According to HISS, Ba₃Pb₂S₈Sr in C2, #5 has a calculated minimum direct band gap of 3.195 eV and a directional harmonic mean hole mass ⟨1/mh*⟩⁻¹ of 0.750 m0.

At the optB88-vdW level, α-calcium difluoride (shear strain of +1.12% between the [001] and [110] directions) shows a calculated minimum direct band gap of 7.548 eV. In experiments on unstrained CaF2 (Fm-3m), the smallest direct gap is 12.1 eV (far-UV reflectance).

At the GAM level, AsCuN₂ in I-42d, #122 (remark: doubtful: the gap is so narrow that the bands may be crossed or inverted) shows a calculated minimum direct band gap of 0.192 eV.

At the rVV10+SOC level, BaPb₂Te₃ in P-3m1, #164 (keeping the BaSn₂Te₃ lattice) shows a calculated minimum direct band gap of 0.446 eV.